[DFT (PBEsol)] tetragonal Au8O3S [P-42m], -1.6% (001) biaxial strain: directional harmonic mean hole mass ⟨1/m_h*⟩⁻¹ = 0.253 m_0, strain-induced change in total energy = 0.419 meV per atom, average in-plane stress (tensile positive) = -0.209 GPa
[DFT-LDA] monoclinic Ta2O5 [C2/m], -1.5% (001) biaxial strain: electron band mass = 0.43 m_0
[revTPSS] Pd3Cd3Bi2 [Pm]: DOS at E_F = 0.438 states/eV per atom
[revPBE+D3] rhombohedral Mg2SnGeO6 [R3], +1% uniaxial strain parallel to [11-20] (remark: doubtful): directional harmonic mean hole mass ⟨1/m_h*⟩⁻¹ = 1.950 m_0
[DFT (PBEsol)] rhombohedral Ru2CoPdSi8 [R3m], pressurized to 3 GPa: DOS within ~0.4 eV of E_F = 0.355 states/eV per atom
[rev-vdW-DF2] cubic ordered NaBr0.75Cl0.25 [Pm-3m], pressurized to 2 GPa: electron band mass = 0.32 m_0
[r2SCAN meta-GGA] ordered ReS1.5Se0.5, freestanding sheet (remark: doubtful: the cells may differ in a second way, such as a distortion that only some of them made, so their differences needn't come from the stated change): enthalpy of formation = -0.36 eV/atom
[DFT (PBE)] orthorhombic TiSi [Cmmm], +0.5% (010) biaxial strain (remark: without LO-TO splitting): maximum zone-center phonon frequency (no LO-TO splitting) = 347 cm⁻¹
[HSE06@PBE] SnSSe [I212121]: calculated direct band gap = 2.416 eV
[DFT-LDA] tetragonal CuSnO2 [P4mm]: DOS within ~0.2 eV of E_F = 0.379 states/eV per atom, average Fermi velocity = 3.732 10⁵ m/s
[PET-MAD-S 1.6 (machine-learned potential)] ZrRuSi2 [Pmc21]: V/N = 15.8 Å^3/atom
[RPBE] trigonal CdHgBeTe3 [P3m1], -0.75% uniaxial strain parallel to [1-100]: electron band mass = 0.07 m_0
[HSE06@PBE] monoclinic ordered Ga0.25Al0.75N [Cm], -0.75% (001) biaxial strain: calculated E_g = 4.93 eV; vs experiment: Ga0.25Al0.75N (alloy, wurtzite, P63mc): band gap 5.25 eV (film, 300 K, deep-UV photoluminescence)
[PET-OMat-S (machine-learned potential)] trigonal SnSi2 [P3m1]: V/N = 25.1 Å^3/atom
[PET-OMat-S (machine-learned potential)] orthorhombic TaWMo2Si8 [Pmmm], -0.75% (100) biaxial strain: V/N = 13.8 Å^3/atom
[SevenNet-0 (machine-learned potential)] rhombohedral SbGa3P4 [R3m]: V/N = 22.6 Å^3/atom
[DFT (PBEsol)] tetragonal NaSbO3 [P4/mbm], pressurized to 8 GPa: calculated E_g = 1.45 eV; vs experiment: NaSbO3 (ilmenite, R-3) at ambient pressure: band gap 3.6 eV
[DFT (PBEsol)] InAl2BP4 [P3m1] (remark: without LO-TO splitting): maximum zone-center phonon frequency (no LO-TO splitting) = 676 cm⁻¹
[r2SCAN meta-GGA] hexagonal NbMo3S8 [P-6m2]: DOS within ~0.4 eV of E_F = 0.183 states/eV per atom
[PET-MAD-S 1.6 (machine-learned potential)] m-HfO2, -1.2% (001) biaxial strain: V/N = 11.4 Å^3/atom; vs experiment: unstrained HfO2 (P21/c): volume 11.53 Å³/atom (diffraction)
[DFT (PBEsol)] tetragonal ordered CdSe0.4Te0.6 [I-4m2], pressurized to 3 GPa: V/N = 30.2 Å^3/atom
[PET-MAD-S 1.6 (machine-learned potential)] tetragonal Li2BaSrCl6 [P4/mmm]: G_H = 22.35 GPa, Young's modulus E in the Hill approximation = 57.32 GPa, C11 = 74.97 GPa, C12 = 29.45 GPa, C13 = 27.58 GPa, C33 = 76.37 GPa
[DFT (PBEsol)] tetragonal MnFeCo3Ni3 [P4mm], uniaxial [001] strain of +4.5%, laterally clamped: net magnetic moment μ = 1.45 μB/atom
[PBE+D3(BJ)] trigonal MoVS2Te2 [P3m1], +1.5% uniaxial strain parallel to [1-100]: V/N = 20.6 Å^3/atom